Computed values

At the PBE level, the potassium lanthanum silicide KLaSi4 [Pmmm, No. 47] (ε_biax = +2% in the (100) plane) shows a longest center-to-vertex distance in the La coordination polyhedron of 3.428 Å and a strain along the (100) plane normal of -0.928 %.

According to GLLB-SC, a sheet of Mo2SeS3 (uniaxially strained by +2.4% along a shortest lattice vector, transverse dimensions unchanged) (remark: doubtful) has a harmonic average of the effective mass of holes over crystal directions of 2.589 m₀.

According to MS2, Au4N3Br2Cl [C2, No. 5] (remark: doubtful: so small a gap may close between the k-points) has a calculated band gap of 0.04 eV.

At the PBE level, tausonite (STO) (ε_biax = -0.8% in the (001) plane) shows a V/N of 12.1 Å^3/atom. Experiment gives unstrained SrTiO3 (Pm-3m) a volume of 11.85 Å³/atom (diffraction).

According to PET-OMat-S (machine-learned potential), NaFeAs (sodium iron arsenide) [P4/nmm, No. 129] (-3% biaxial strain in (001), no Poisson relaxation) has an energy difference ΔE with respect to the unstrained lattice of 11.32 meV/atom and an average in-plane stress (tensile positive) of -3.452 GPa.

At the WC level, the zirconium nickel silicide ZrNiSi2 [P4/mmm, No. 123] shows an E_f of -0.53 eV/atom.

According to SevenNet-0 (machine-learned potential), ScCu2AlO4 [P312] has a lowest optical phonon frequency at Γ (imaginary shown as negative) of 43.66 cm⁻¹.

According to PBE, Co2NiSi6 [P-3m1] has a V/N of 12.9 Å^3/atom.

At the MACE-MPA-0 (machine-learned potential) level, double perovskite Ba2ScSbO6 shows a bulk modulus B of 137 GPa.

At the PBEsol level, K2NF [P-6m2, No. 187] (at p = 5 GPa) shows a cell parameter a of 4.105 Å, a c-axis lattice parameter of 9.358 Å, a calculated density of 2.704 g cm⁻³, a mean nearest-neighbour distance of 2.279 Å and a K-site bond length averaged over the 6 nearest neighbours of 2.662 Å.

At the HSE06@PBE level, SnO2 (stannic oxide) [P6222, No. 180] shows a calculated band gap of 3.45 eV. When SnO2 (rutile, P42/mnm) is measured, the band gap is 3.8 eV (powder, UV-vis-NIR diffuse reflectance).

According to LDA+SOC, eta-AuSn4 [Ccce, No. 68] (ε_biax = +1% in the (001) plane) has a density of states within about 0.2 eV of the Fermi energy of 0.468 states/eV per atom.

At the rSCAN level, the Ru-Ir-Co compound RuIrCo [P3m1, No. 156] shows a calculated band gap of 0.00 eV.

At the LDA level, LiYPCl [R3m, No. 160] (ε_biax = +2.25% in the (0001) plane) shows a calculated band gap of 1.94 eV.

According to PBE, the Au-Cu-Sn compound AuCu5Sn6 [C2/m, No. 12] (ε_biax = -3% in the (010) plane) has a V/N of 19.5 Å^3/atom.

According to rigid-ion Morse (force field), tetragonal zirconium dioxide (remark: doubtful: this method may have relaxed the cell to another structure than the given one) has a V/N of 11.0 Å^3/atom. In the lab, ZrO2 (P42/nmc) shows a volume of 11.16 Å³/atom (diffraction).

According to revPBE, Sn2GeSiO8 [Cmm2, No. 35] has a harmonic average of the effective mass of holes over crystal directions of 1.648 m₀.

At the r2SCAN level, the strontium scandium niobium oxide Sr2ScNbO6 [I4/m, No. 87] (uniaxial strain ε = +3% along [100]) shows an energy difference ΔE with respect to the unstrained lattice of 7.603 meV/atom and a uniaxial stress (+ tensile, − compressive) of 6.372 GPa.

According to PBEsol, Zn2SSe [P3m1] (+1% biaxial strain in the (0001) plane) has a cell parameter a of 3.924 Å, a c-axis lattice parameter of 18.97 Å, a calculated density of 4.761 g cm⁻³, a mean nearest-neighbour distance of 2.365 Å, a shortest Zn nearest-neighbour distance of 2.320 Å and a longest center-to-vertex distance in the Zn coordination polyhedron of 2.452 Å.

At the r2SCAN level, VTi3Si8 [Amm2] shows a calculated band gap of 0.00 eV.

According to PBEsol, the Y-Fe compound YFe2 [P63/mmc, No. 194] (ferromagnetically ordered) has a density of states within about 0.4 eV of the Fermi energy of 1.067 states/eV per atom, a spin polarisation in the vicinity of the Fermi level of -14.49 % and a maximum site-projected spin moment of 1.690 μ_B. In the lab, YFe2 (MgCu2 type, Fd-3m) shows an ordered moment of 1.77 μB (for Fe).

According to PBEsol+D3, a sheet of CuI has a calculated minimum direct energy gap of 2.491 eV.

According to r2SCAN, Mg2HgS2Se [Cm, No. 8] has a θ_D from the mean sound velocity of 231.8 K.

At the PBEsol level, the Co-Al compound Co2Al5 [P63/mmc, No. 194] (+2.4% biaxial strain in (0001), no Poisson relaxation) shows a density of states within about 0.4 eV of the Fermi energy of 0.306 states/eV per atom and an average in-plane stress (tensile positive) of 7.117 GPa.